Calculated properties

Task: estimate the LDA result for CrZn3Tl2Se4 (P-4m2).
Answer: net moment 0.40 μB per atom

Task: estimate the PBE+D3(BJ) result for SnSeTe (Pm).
Answer: mean distance from the Sn site to its 8 nearest neighbours 3.141 Å

Q: What does GGA-PBEsol give for NaSn2 (I4/mmm)?
A: The density of states within about 0.2 eV of the Fermi level is 0.471 states/eV per atom.

Q: What does r²SCAN give for rhombohedral cadmium metagermanate (No. 167) (under biaxial strain of -1% in the (0001) plane)?
A: The mean electron mass is 0.21 electron masses.

Q: What does GGA-PBEsol give for a 2D sheet of Bi3AsSeSTe4?
A: The theoretical band gap is 0.76 eV.

Q: What does GGA-PBE give for a 2D sheet of Zr2VWSe8 (isotropic in-plane strain of +2.4%) (remark: not the ground state)?
A: The work function is 5.26 eV.

Q: What does r²SCAN give for orthorhombic Mn2FeCo (No. 47) (remark: doubtful: it includes the strain energy of another functional's geometry)?
A: The energy of formation is 0.16 eV per atom.

Q: What does r²SCAN give for orthorhombic MoWO6 (No. 38) (under biaxial strain of -1.6% in the (001) plane) (remark: doubtful: it includes the strain energy of another functional's geometry)?
A: The energy relative to the unstrained cell is 5.770 meV/atom.

Task: estimate the GGA-PBE result for trigonal MoSiC2 (No. 156) (pressure: 16 GPa).
Answer: density of states within about 0.2 eV of the Fermi level 0.401 states/eV per atom

Task: estimate the MACE-MPA-0 (machine-learned potential) result for rhombohedral Ge2TiSnO6 (No. 160).
Answer: lowest optical phonon at the zone centre (negative if imaginary) -27.23 cm⁻¹

Task: estimate the LDA result for cubic Cs2ScTlCl6 (No. 225) ((001) biaxial strain, ε_∥ = +1.6%, ε_⊥ = 0).
Answer: mean electron mass 1.28 electron masses

Task: estimate the SCAN result for tetragonal TlInClBr (No. 99) (+1% axial strain in the [001] direction).
Answer: theoretical smallest direct gap 2.177 eV

Measurements on Ag3SI (β, Pm-3m) find an optical gap of 1.11 eV (298 K, annealed, photoacoustic spectroscopy).
Task: estimate the HSE06@PBE result for Ag3SI (R3).
Answer: theoretical band gap 1.38 eV

As measured, unstrained C (Fd-3m) has a volume of 5.67 Å³/atom (diffraction).
Task: estimate the LDA result for rhombohedral carbon (No. 166) (under biaxial strain of -2% in the (0001) plane).
Answer: volume 8.5 Å³ per atom

Q: What does MACE-MPA-0 (machine-learned potential) give for hexagonal BaSrGe2S6 (No. 187)?
A: The volume is 23.7 Å³ per atom.

Q: What does r²SCAN give for orthorhombic In6Ga2Te7S (No. 38) (pressure: 2 GPa)?
A: The longest distance from In to its first shell of neighbours is 3.567 Å and the change in volume is -6.997 %.

Task: estimate the r²SCAN result for orthorhombic NbRuRhCo (No. 47) (under biaxial strain of +4.5% in the (001) plane).
Answer: theoretical band gap 0.00 eV

Q: What does PBE+D3 give for monoclinic Zn3GeO4 (No. 8) (pressure: 6 GPa) (remark: doubtful: so small a gap may close between the k-points)?
A: The theoretical band gap is 0.07 eV.

Q: What does r²SCAN give for ZnRh (Pm-3m)?
A: The elastic constant C44 is 105.9 GPa, the Poisson's ratio (Hill average) is 0.319, the longitudinal speed of sound in a polycrystal is 5.297 km/s, the transverse speed of sound in a polycrystal is 2.733 km/s and the elastic Debye temperature is 382.7 K.

Q: What does GGA-PBEsol give for monoclinic BaLaBiI8 (No. 5)?
A: The density is 6.002 g/cm³, the mean distance to the nearest neighbour is 3.259 Å, the lattice constant a is 9.764 Å, the lattice constant b is 14.25 Å, the lattice constant c is 6.178 Å and the β of the conventional cell is 105.0 °.

Task: estimate the GGA-PBEsol result for hexagonal BaHfIr6Si4 (No. 191) (remark: doubtful).
Answer: density of states within about 0.4 eV of the Fermi level 0.359 states/eV per atom

Task: estimate the GGA-PBEsol result for tetragonal ThGeSe (No. 139).
Answer: volume 23.3 Å³ per atom

Task: estimate the GFN1-xTB (tight binding) result for monoclinic SiGe7 (No. 8) (under biaxial strain of +1% in the (010) plane).
Answer: volume 24.3 Å³ per atom

Task: estimate the MEAM (force field) result for Fe3Co2Mn (P-3m1) (+2% biaxial strain in the (10-10) plane).
Answer: energy relative to the unstrained cell 8.839 meV/atom and mean in-plane stress, positive in tension 5.889 GPa

Task: estimate the PET-OMAD-S (machine-learned potential) result for Cs2CuSbBr6 (P4/mmm).
Answer: elastic constant C44 9.97 GPa

Task: estimate the PET-OMat-S+D3(BJ) (machine-learned potential) result for monoclinic CsLiH4SO5 (No. 8) (under biaxial strain of -3% in the (001) plane).
Answer: energy relative to the unstrained cell 3.693 meV/atom and mean in-plane stress, positive in tension -1.623 GPa

Q: What does LDA give for trigonal Ge2ScInS5 (No. 156)?
A: The energy of formation is -0.89 eV per atom.

Task: estimate the LDA result for hexagonal close-packed elemental ruthenium ((10-10) biaxial strain, ε_∥ = +2.25%, ε_⊥ = 0).
Answer: density of states within about 0.2 eV of the Fermi level 0.876 states/eV per atom and mean Fermi velocity 6.097 10⁵ m/s

Task: estimate the AM05+U result for tetragonal SrMnF4 (No. 140).
Answer: largest spin moment on one atom 4.680 μB

In the lab, MgZnO2 (alloy, P63mc) shows a band gap of 4.5 eV (film).
Task: estimate the PBE0@PBE result for rhombohedral MgZnO2 (No. 166) (under biaxial strain of +1.5% in the (0001) plane).
Answer: theoretical smallest direct gap 4.978 eV

Q: What does PET-MAD-S 1.6 (machine-learned potential) give for zinc-blende SiGe (under biaxial strain of +3.6% in the (110) plane)?
A: The volume is 22.6 Å³ per atom.

Task: estimate the r2SCAN+rVV10 result for trigonal ReWS3Te (No. 156) (remark: doubtful: it includes the strain energy of another functional's geometry).
Answer: energy of formation -0.42 eV per atom